Simulation summary

When SrSe (Fm-3m) is measured, the formation enthalpy is -385.8 kJ/mol, or -1.999 eV/atom (298 K). When NaCl-type SrSe is calculated with r2SCAN meta-GGA, the enthalpy of formation is -2.38 eV/atom.
We ran optB88-vdW on Ba4Au3Ge20 (Pm-3n) and found that its enthalpy of formation is -0.35 eV/atom.
As measured, KOH (P21/c) has a = 5.947 Å (77 K, neutron powder diffraction, on the paper's own axes). We ran GGA-PBE on KOH (P21/c) and found that its lattice parameter a is 5.881 Å, its b lattice parameter is 4.001 Å, its unit-cell edge length c is 8.063 Å and its ∠(a, c) is 113.46 degrees.
When ZnS (F-43m) is measured, the formation enthalpy is -205.98 kJ/mol (298 K, more stable of two crystalline forms). When cubic ZnS is calculated with vdW-DF3-opt2, the enthalpy of formation is -0.86 eV/atom.
When CuSiO3·H2O (R-3) is measured, a = 14.61, c = 7.8 Å (dioptase (phenacite type), 298 K, X-ray diffraction). When CuSiO3·H2O (R-3) is calculated with GGA-PBE, the lattice parameter a is 14.767 Å and the unit-cell edge length c is 7.849 Å.
When Li3NiCoMnO6 (C2, No. 5) is calculated with BLYP (remark: in its own antiferromagnetic order), the total magnetic moment per atom is 0.00 μB per atom.
When Mn2Al3Si3O11(OH)3 (P2_1/m, No. 11) is calculated with rVV10, the enthalpy of formation is -2.44 eV/atom.
When Tl2Cu2SnS4 (Ibam) is measured, the band gap is 1.4 eV (powder). When the thallium copper tin sulfide Tl2Cu2SnS4 (Ibam, No. 72) is calculated with GGA-PBE, the theoretical Eg is 0.21 eV.
We ran PBE+U on Co3Al2Si3O12 garnet and found that its m_spin(Co) is 2.65 μB.
Experimentally, CdGa2S4 (I-4) has a volume of 22.37 Å³/atom (diffraction). We ran GGA-PBE on defect chalcopyrite CdGa2S4 (I-4) and found that its atomic volume is 23.6 Å³/atom.
When α-AlO(OH) is calculated with MS2, the theoretical Eg is 6.05 eV.
Measurements on C (Fd-3m) find a smallest direct gap of 7.3 eV (ultraviolet reflectance with Kramers-Kronig analysis). When C (Fd-3m, No. 227) (r2SCAN-optimized structure) is calculated with PBE0, the theoretical minimum direct band gap is 7.72 eV.
When Zn2PN3 (Cmc2_1, No. 36) is calculated with optB86b-vdW, the enthalpy of formation is -0.50 eV/atom.
In the lab, ZrN (Fm-3m) shows a C44 of 138 GPa (295 K, neutron scattering). We ran GGA-PBEsol on rock-salt ZrN (Fm-3m) and found that its second-order elastic constant C33 is 586 GPa, its second-order elastic constant C44 is 122 GPa and its second-order elastic constant C66 is 122 GPa.
Measurements on Ca4Al6WO16 (sodalite type) find a bulk modulus of 59 GPa. When the calcium aluminum tungsten oxide Ca4Al6WO16 (I-43m, No. 217) is calculated with PBE+D3 (remark: D3 may have made this false), the bulk modulus is 84 GPa.
We ran PBE0 on TbPO4 (I4_1/amd, No. 141) and found that its electronic contribution to the dielectric constant is 3.01.